DFT results

With r2SCAN, we obtain for Al3PSb2 in I-4m2 (+1% biaxial strain in the (110) plane) a cell volume per atom of 26.5 Å3/atom.
Calculations on the strontium zinc oxide SrZnO2 in No. 62 (external pressure of 8 GPa) with HSE06 yield a minimum optical phonon frequency ω_min at the Γ point (imaginary modes negative) of 37.29 cm^-1.
Calculations on KAg2PS4 in No. 121 with PET-OMat-S+D3(BJ) (machine-learned potential) yield a cell volume per atom of 21.8 Å3/atom. Experimentally, it has a volume of 22.56 Å³/atom (diffraction).
Calculations on InGa5NPSb4 in Pmm2 with PBEsol (remark: doubtful: the cell and its end members may not have kept one structure) yield a ΔH_mix relative to In6NPSb4 (Pmm2) and Ga6NPSb4 (Pmm2) of -30.51 meV atom⁻¹.
With PBEsol, we obtain for SrLi2GeS2Se2 in No. 5 ((001) biaxial strain, ε = +1%) a static k value of 10.7.
Calculations on the Cr-Ru compound Cr3Ru in No. 71 with optPBE-vdW yield a cell volume per atom of 12.3 Å3/atom.
Calculations on the Rb-Mg-Bi compound RbMgBi in No. 129 with LDA yield a conduction-band effective mass of 0.06 m₀.
With PBEsol, we obtain for Sr2LuAsO6 in No. 12 a G_VRH of 54.43 GPa, a polycrystalline Young's modulus (Hill) of 146.6 GPa, a Poisson's ratio (Hill) of 0.346, a polycrystalline P-wave velocity of 5.787 km s⁻¹ and a polycrystalline shear wave velocity of 2.805 km s⁻¹.